Calculated properties

crystal & functional & volume [Å³/atom] & observed \\
\hline
B2 NiMn & MEAM (force field) & 11.7 & volume 13.23 Å³/atom (diffraction) \\